{"formula": "HfZrTi2V2Ru2", "sg": "P-4m2", "xc": "PBEsol", "remark": "not the ground state", "transverse speed of sound in a polycrystal [km/s]": 2.705, "elastic Debye temperature [K]": 359.0}
{"formula": "Al1 B1 Ga3 Sb5", "sg": "#160", "xc": "r2SCAN", "formation energy [eV/atom]": -0.02}
{"formula": "GaCoF6 (gallium cobalt fluoride)", "sg": "#148", "case": "under uniaxial strain of -0.75% in the [0001] direction", "xc": "PBEsol", "magnetic moment [μB/atom]": 0.50}
{"formula": "trirutile cobalt tantalate", "xc": "PBEsol", "volume [Å³/atom]": 11.3, "measured": "volume 11.43 Å³/atom (diffraction)"}
{"formula": "Cs-Sr-Bi compound CsSrBi", "sg": "#129", "case": "at a pressure of 3 GPa", "xc": "mBJ", "electron effective mass [m_e]": 0.25}
{"formula": "CaLa2O4 (calcium lanthanum oxide)", "sg": "#227", "xc": "TPSS", "computed band gap [eV]": 4.03}
{"formula": "Be3 Mg1 S3 Se1", "sg": "#25", "case": "at the lattice parameters of CdBe3S3Se", "xc": "PBEsol", "elastic Debye temperature [K]": 497.0}
{"formula": "C4H5IN2O", "sg": "#2", "case": "(010) biaxial strain, ε = -3%", "xc": "r2SCAN+D3(BJ)-ATM", "volume [Å³/atom]": 11.5, "measured": "unstrained C4H5IN2O (P-1): volume 12.42 Å³/atom (296 K, diffraction)"}